First-principles data

1. O2-lithium cobaltate [No. 186]: r2SCAN+U, harmonic lowest q = 0 optical phonon wavenumber at the r2SCAN+U level (negative for an unstable mode) 65 1/cm, max. phonon frequency at q = 0 (r2SCAN+U, without NAC) 696 1/cm, lowest vibrational frequency among modes that double the unit cell (r2SCAN with Hubbard U, negative for an unstable mode) 46 1/cm, frequency of the most unstable phonon mode from r²SCAN+U (negative, or 0 if all modes are stable) 0 1/cm, maximum phonon frequency (r2SCAN+U) 715 1/cm, mean phonon wavenumber at the r²SCAN+U level 436 1/cm; vs observed: LiCoO2 (rhombohedral layered, R-3m): highest zone-centre phonon 595 cm⁻¹ (Raman spectroscopy)
2. TiAlO3 [No. 62]: r2SCAN+U, harmonic lowest q = 0 optical phonon wavenumber at the r2SCAN+U level (negative for an unstable mode) 90 1/cm, max. phonon frequency at q = 0 (r2SCAN+U, without NAC) 720 1/cm, lowest vibrational frequency among modes that double the unit cell (r2SCAN with Hubbard U, negative for an unstable mode) 85 1/cm, frequency of the most unstable phonon mode from r²SCAN+U (negative, or 0 if all modes are stable) 0 1/cm, maximum phonon frequency (r2SCAN+U) 784 1/cm, mean phonon wavenumber at the r²SCAN+U level 432 1/cm
3. perovskite CoNaF3: harmonic phonons (r2SCAN+U, with PBEsol+U's Born charges) lowest q = 0 optical phonon wavenumber at the r2SCAN+U level (negative for an unstable mode) 84 1/cm, max. phonon frequency at q = 0 (r2SCAN+U, without NAC) 502 1/cm, lowest vibrational frequency among modes that double the unit cell (r2SCAN with Hubbard U, negative for an unstable mode) 54 1/cm, frequency of the most unstable phonon mode from r²SCAN+U (negative, or 0 if all modes are stable) 0 1/cm, maximum phonon frequency (r2SCAN+U) 516 1/cm, mean phonon wavenumber at the r²SCAN+U level 245 1/cm
4. gamma-LiFeO2 [I41/amd]: harmonic phonons (r2SCAN+U, with PBE+U's Born charges) lowest q = 0 optical phonon wavenumber at the r2SCAN+U level (negative for an unstable mode) 145 1/cm, max. phonon frequency at q = 0 (r2SCAN+U, without NAC) 535 1/cm, lowest vibrational frequency among modes that double the unit cell (r2SCAN with Hubbard U, negative for an unstable mode) 116 1/cm, frequency of the most unstable phonon mode from r²SCAN+U (negative, or 0 if all modes are stable) 0 1/cm, maximum phonon frequency (r2SCAN+U) 649 1/cm, mean phonon wavenumber at the r²SCAN+U level 362 1/cm
5. CrBeF6 [No. 148]: harmonic phonons (r2SCAN+U, with PBE+U's Born charges) lowest q = 0 optical phonon wavenumber at the r2SCAN+U level (negative for an unstable mode) 147 1/cm, max. phonon frequency at q = 0 (r2SCAN+U, without NAC) 674 1/cm, lowest vibrational frequency among modes that double the unit cell (r2SCAN with Hubbard U, negative for an unstable mode) -160 1/cm, frequency of the most unstable phonon mode from r²SCAN+U (negative, or 0 if all modes are stable) -160 1/cm, maximum phonon frequency (r2SCAN+U) 742 1/cm
6. nickel(III) fluoride (NiF3) [No. 148]: harmonic phonons (r2SCAN+U, with PBE+U's Born charges) lowest q = 0 optical phonon wavenumber at the r2SCAN+U level (negative for an unstable mode) 168 1/cm, max. phonon frequency at q = 0 (r2SCAN+U, without NAC) 621 1/cm, lowest vibrational frequency among modes that double the unit cell (r2SCAN with Hubbard U, negative for an unstable mode) 100 1/cm, frequency of the most unstable phonon mode from r²SCAN+U (negative, or 0 if all modes are stable) 0 1/cm, maximum phonon frequency (r2SCAN+U) 669 1/cm, mean phonon wavenumber at the r²SCAN+U level 336 1/cm
7. MnBeF4 [No. 121]: harmonic phonons (r2SCAN+U, with PBE+U+D3's Born charges) lowest q = 0 optical phonon wavenumber at the r2SCAN+U level (negative for an unstable mode) 159 1/cm, max. phonon frequency at q = 0 (r2SCAN+U, without NAC) 804 1/cm, lowest vibrational frequency among modes that double the unit cell (r2SCAN with Hubbard U, negative for an unstable mode) 34 1/cm, frequency of the most unstable phonon mode from r²SCAN+U (negative, or 0 if all modes are stable) 0 1/cm, maximum phonon frequency (r2SCAN+U) 923 1/cm, mean phonon wavenumber at the r²SCAN+U level 358 1/cm
8. MoLi3F6 [No. 14]: harmonic phonons (r2SCAN+U, with PBEsol+U's Born charges) lowest q = 0 optical phonon wavenumber at the r2SCAN+U level (negative for an unstable mode) 16 1/cm, max. phonon frequency at q = 0 (r2SCAN+U, without NAC) 550 1/cm, lowest vibrational frequency among modes that double the unit cell (r2SCAN with Hubbard U, negative for an unstable mode) -4 1/cm, maximum phonon frequency (r2SCAN+U) 623 1/cm
9. spinel cobalt(II) chromite: harmonic phonons (r2SCAN+U, with PBEsol+U's Born charges) lowest q = 0 optical phonon wavenumber at the r2SCAN+U level (negative for an unstable mode) 198 1/cm, max. phonon frequency at q = 0 (r2SCAN+U, without NAC) 686 1/cm, lowest vibrational frequency among modes that double the unit cell (r2SCAN with Hubbard U, negative for an unstable mode) 109 1/cm, frequency of the most unstable phonon mode from r²SCAN+U (negative, or 0 if all modes are stable) 0 1/cm, maximum phonon frequency (r2SCAN+U) 694 1/cm, mean phonon wavenumber at the r²SCAN+U level 407 1/cm; vs observed: highest zone-centre phonon 692 cm⁻¹ (spinel, single crystal, 10 K, Raman scattering)
10. Li4UO5 [I4/m]: r2SCAN+U, harmonic lowest q = 0 optical phonon wavenumber at the r2SCAN+U level (negative for an unstable mode) 179 1/cm, max. phonon frequency at q = 0 (r2SCAN+U, without NAC) 719 1/cm, lowest vibrational frequency among modes that double the unit cell (r2SCAN with Hubbard U, negative for an unstable mode) 78 1/cm, frequency of the most unstable phonon mode from r²SCAN+U (negative, or 0 if all modes are stable) 0 1/cm, maximum phonon frequency (r2SCAN+U) 770 1/cm, mean phonon wavenumber at the r²SCAN+U level 336 1/cm
11. VLiK2F6 [No. 225]: harmonic phonons (r2SCAN+U, with PBE+U's Born charges) lowest q = 0 optical phonon wavenumber at the r2SCAN+U level (negative for an unstable mode) 88 1/cm, max. phonon frequency at q = 0 (r2SCAN+U, without NAC) 542 1/cm, lowest vibrational frequency among modes that double the unit cell (r2SCAN with Hubbard U, negative for an unstable mode) 75 1/cm, frequency of the most unstable phonon mode from r²SCAN+U (negative, or 0 if all modes are stable) 0 1/cm, maximum phonon frequency (r2SCAN+U) 592 1/cm, mean phonon wavenumber at the r²SCAN+U level 249 1/cm
12. MnLi4OF4 [No. 139]: harmonic phonons (r2SCAN+U, with PBEsol+U's Born charges) lowest q = 0 optical phonon wavenumber at the r2SCAN+U level (negative for an unstable mode) 106 1/cm, max. phonon frequency at q = 0 (r2SCAN+U, without NAC) 603 1/cm, lowest vibrational frequency among modes that double the unit cell (r2SCAN with Hubbard U, negative for an unstable mode) 59 1/cm, frequency of the most unstable phonon mode from r²SCAN+U (negative, or 0 if all modes are stable) 0 1/cm, maximum phonon frequency (r2SCAN+U) 678 1/cm, mean phonon wavenumber at the r²SCAN+U level 295 1/cm